| Crystal | Space group | Case | Functional | Remark | Result | observed |
|---|---|---|---|---|---|---|
| Ca₅Fe₄NO₁₃ | Pm | - | PBE+U | - | largest spin moment on one atom 4.220 μB | - |
| Mo₂S₆W | Cm | +1.5% uniaxial strain along [010] | PBE+D3(BJ) | - | volume 17.4 Å³ per atom | - |
| HfNi₂Sn₂Zr | R3m | +2% uniaxial strain along [0001] | SCAN | - | calculated smallest direct gap 1.083 eV | - |
| Y3PbC | Pm-3m | - | revPBE | - | density of states within about 0.2 eV of the Fermi level 0.484 states/eV per atom | - |
| CdHgS₄Zn₂ | P3m1 | - | PET-OMAD-S (machine-learned potential) | - | volume 22.0 Å³ per atom | - |
| In5P3Sb2 | R3m | - | PBEsol | - | formation energy -0.10 eV per atom | - |
| lanthanum tantalate (LaTaO₄) | R3̄m | - | PBE0@PBE | - | calculated band gap 5.07 eV | - |
| AlPSe₂Te₂ | - | sheet | HSEsol | doubtful: this k-mesh is coarse for a metal | work function 5.37 eV | - |
| B₄Fe₄SiZn | Cmmm | no spin | PW91 | - | calculated band gap 0.00 eV | - |
| silicon dioxide (SiO₂) | Ima2 | -1.6% biaxial strain in the (001) plane | HSE06@PBE | - | calculated smallest direct gap 7.706 eV | unstrained SiO2 (P42/mnm): optical gap = 8.75 eV (single crystal, 290 K, optical absorption threshold) |
| AlIn₃N₆Sc₂ | P31m | - | PBEsol | doubtful: it includes the strain energy of another functional's geometry | formation energy -0.78 eV per atom | - |
| BeSe₂Zn | P3m1 | - | PBE | - | lattice constant a 3.849 Å; lattice constant c 6.374 Å; density 4.718 g/cm³; mean distance to the nearest neighbour 2.309 Å; shortest distance from Se to its first shell of neighbours 2.240 Å; longest distance from Se to its first shell of neighbours 2.466 Å | - |
| L12 MnZn₃ | Pm3̄m | spins ferromagnetic | PBE | - | magnetic moment 0.65 μB per atom | - |
| GdAgW2O8 | C2/m | - | PBE+U | - | lattice constant a 10.18 Å; lattice constant b 11.02 Å; lattice constant c 7.343 Å; β of the conventional cell 127.6 ° | - |
| Al₆CoPt₃ | P3m1 | - | LDA | doubtful: it includes the strain energy of another functional's geometry | formation energy -0.87 eV per atom | - |
| silver chromium disulfide (AgCrS₂) | R3m | +1% uniaxial strain along [0001] | PBE | - | largest spin moment on one atom 2.716 μB; energy relative to the unstrained cell 0.604 meV/atom; uniaxial stress, positive in tension 1.144 GPa | AgCrS2 (R3m): ordered moment = 2.66 μB (for Cr, at 1.5 K, by neutron diffraction, on a powder) |
| NiCl2 | - | sheet | PW91+U | - | magnetic moment 0.67 μB per atom | - |
| ordered RuSn₀.₂₅Si₀.₇₅ | R3 | - | RPBE | - | volume 14.7 Å³ per atom | - |
| TiCrO4 | Pmn21 | +0.75% shear strain between [010] and [001] | PBEsol | - | calculated band gap 0.00 eV | - |
| B2 cobalt aluminide | - | - | PBE | - | density of states within about 0.2 eV of the Fermi level 0.430 states/eV per atom; mean Fermi velocity 2.838 10⁵ m/s; shear modulus (Hill average) 109.7 GPa; Young's modulus (Hill average) 273.5 GPa; elastic constant C11 280.5 GPa; elastic constant C12 130.0 GPa | Young's modulus = 300 GPa |
| C₅Si₃ | P4̄3m | -2.25% biaxial strain in the (001) plane | Tersoff (force field) | - | energy relative to the unstrained cell 138.3 meV/atom; mean in-plane stress, positive in tension -90.27 GPa | - |
| 4H-germanium | - | -1% biaxial strain in the (0001) plane | r2SCAN | - | energy relative to the unstrained cell 2.579 meV/atom; mean in-plane stress, positive in tension -1.940 GPa | - |
| lithium niobate-type zinc metagermanate | - | -1% biaxial strain in the (10-10) plane | LDA | - | electron effective mass 0.24 electron masses | - |
| C₂PbSi | P3m1 | P3m1 order with 25% unlike pairs | PBE | - | density 7.471 g/cm³; mean distance to the nearest neighbour 2.017 Å; lattice constant a 3.415 Å; lattice constant c 22.83 Å | - |